{"compound": "tetragonal CaPtGa5", "space_group": "P4/mmm, #123", "method": "r2SCAN meta-GGA", "atomic volume [Å^3/atom]": 18.5}
{"compound": "orthorhombic MoZn5", "space_group": "Immm, #71", "method": "r2SCAN meta-GGA", "atomic volume [Å^3/atom]": 14.3}
{"compound": "orthorhombic LaHf4N6", "space_group": "Cmcm, #63", "method": "r2SCAN meta-GGA", "atomic volume [Å^3/atom]": 12.9}
{"compound": "tetragonal Sc4GeSe3", "space_group": "I4/mmm, #139", "method": "r²SCAN+rVV10", "atomic volume [Å^3/atom]": 20.3}
{"compound": "cubic ZnRh2O4", "space_group": "Fd-3m, #227", "method": "HSE06 hybrid DFT", "atomic volume [Å^3/atom]": 11.0, "experiment": "volume = 11.12 Å³/atom (diffraction)"}
{"compound": "rhombohedral Bi6MoO12", "space_group": "R-3, #148", "method": "r2SCAN meta-GGA", "atomic volume [Å^3/atom]": 15.4}
{"compound": "Pd2Sb3Se", "space_group": "P-3m1", "method": "r²SCAN+rVV10", "atomic volume [Å^3/atom]": 22.4}
{"compound": "cubic CaPb15Te16", "space_group": "Im-3m, #229", "method": "HSEsol", "atomic volume [Å^3/atom]": 33.3}
{"compound": "monoclinic Zn2Ni3SnO8", "space_group": "C2/m, #12", "method": "r2SCAN meta-GGA", "atomic volume [Å^3/atom]": 10.6}
{"compound": "triclinic ordered AgIn0.5Ga0.5Se0.5S1.5", "space_group": "P1, #1", "method": "r2SCAN meta-GGA", "atomic volume [Å^3/atom]": 23.8}
{"compound": "tetragonal SrNiSi3", "space_group": "I4mm, #107", "method": "r2SCAN meta-GGA", "atomic volume [Å^3/atom]": 17.0}
{"compound": "Ba3CoO5", "space_group": "I4/mcm", "method": "r2SCAN meta-GGA", "atomic volume [Å^3/atom]": 17.1}
{"compound": "triclinic Sr8Y3Cu8CrNb4O32", "space_group": "P1, #1", "method": "r²SCAN+U", "atomic volume [Å^3/atom]": 12.3}
{"compound": "Gd2Ni2Al", "space_group": "Immm", "method": "r2SCAN meta-GGA", "atomic volume [Å^3/atom]": 18.9}
{"compound": "orthorhombic ZrTa2B4", "space_group": "Immm, #71", "method": "r2SCAN meta-GGA", "atomic volume [Å^3/atom]": 10.8}
{"compound": "hexagonal CaCu2Al", "space_group": "P6_3/mmc, #194", "method": "r2SCAN meta-GGA", "atomic volume [Å^3/atom]": 19.2}